{"compound": "lithium metaborate", "space_group": "P41212", "method": "r2SCAN", "theoretical band gap [eV]": 8.4, "experimental value": "LiBO2 (P21/c): optical gap 7.56 eV (vacuum-UV transmission cutoff)"}
{"compound": "Zn3Te2Se", "space_group": "Cc", "method": "HSE06", "theoretical band gap [eV]": 2.2}
{"compound": "Sb2Si3S6", "space_group": "I-43m", "method": "DD-RSH-CAM with spin-orbit coupling", "theoretical band gap [eV]": 2.2}
{"compound": "La4Ti5TcO18", "space_group": "P-3", "method": "HSE06", "theoretical band gap [eV]": 2.4}
{"compound": "Ba3Y2P4", "space_group": "P21/m", "method": "r2SCAN", "theoretical band gap [eV]": 0.0}
{"compound": "Sn3O2", "space_group": "C2221", "method": "r2SCAN+rVV10", "theoretical band gap [eV]": 0.0}
{"compound": "Cr5Ge", "space_group": "C2/m", "method": "r2SCAN", "theoretical band gap [eV]": 0.0}
{"compound": "PdMoO4", "space_group": "Pc", "method": "r2SCAN", "theoretical band gap [eV]": 0.6}
{"compound": "Sr2MnN3", "space_group": "Cmcm", "method": "HSE06", "theoretical band gap [eV]": 0.8}
{"compound": "Mn3CuPo4", "space_group": "I-42m", "method": "r2SCAN", "theoretical band gap [eV]": 0.0}
{"compound": "CaReO3", "space_group": "R-3c", "method": "HSE06", "theoretical band gap [eV]": 2.6}
{"compound": "La3BiS3", "space_group": "R3c", "method": "HSE06", "theoretical band gap [eV]": 0.8}
{"compound": "Ca2AlVO6", "space_group": "P21", "method": "HSE06", "theoretical band gap [eV]": 3.1}
{"compound": "InCrO3", "space_group": "Pnma", "method": "r2SCAN", "theoretical band gap [eV]": 1.6}
{"compound": "CaCu3Tc4O12", "space_group": "Im-3", "method": "r2SCAN+U", "theoretical band gap [eV]": 0.9}
{"compound": "Cu3Ga", "space_group": "I4/mmm", "system": "treated as non-magnetic", "method": "r2SCAN", "theoretical band gap [eV]": 0.0}